K2ZnSn2Se6 (P4/ncc): theory against experiment

Lattice constant c: calculated: r²SCANh 19.67 Å; DFT-LDA 19.22 Å; PBE+D3 19.54 Å; PBE0 19.73 Å; vdW-DF3-opt2 19.65 Å; B3LYP 20.16 Å; HSE06 hybrid DFT 19.75 Å; BEEF-vdW 20.02 Å; DFT (PBE) 19.88 Å; MS2 19.67 Å; rev-vdW-DF2 19.69 Å; r2SCAN meta-GGA 19.7 Å; r²SCAN+rVV10 19.58 Å; DFT (PBEsol) 19.46 Å | experiment: 19.57 Å (293 K, diffraction)
Volume: calculated: DFT (PBE) 32.32 Å³/atom; B3LYP 34.31 Å³/atom; HSE06 hybrid DFT 31.69 Å³/atom; PBE0 31.55 Å³/atom; HSEsol 29.64 Å³/atom; r²SCAN0 30.59 Å³/atom; SCAN 30.31 Å³/atom; DFT-LDA 27.53 Å³/atom; r2SCAN meta-GGA 30.76 Å³/atom; rev-vdW-DF2 29.83 Å³/atom; HSE06+D3 28.14 Å³/atom; optB88-vdW 30.22 Å³/atom; DFT (PBEsol) 29.43 Å³/atom; r²SCAN+D4 29.98 Å³/atom | experiment: 29.55 Å³/atom (293 K, diffraction)
Lattice constant a: calculated: HSEsol 8.182 Å; B3LYP 8.653 Å; HSE06 hybrid DFT 8.402 Å; AM05 8.361 Å; r²SCAN0 8.278 Å; r2SCAN meta-GGA 8.29 Å; BEEF-vdW 8.482 Å; DFT (PBE) 8.458 Å; DFT-LDA 7.939 Å; r²SCAN+D4 8.199 Å; DFT (PBEsol) 8.157 Å; vdW-DF2 8.47 Å; PBE0 8.388 Å; r²SCAN+D3 8.15 Å | experiment: 8.151 Å (293 K, diffraction)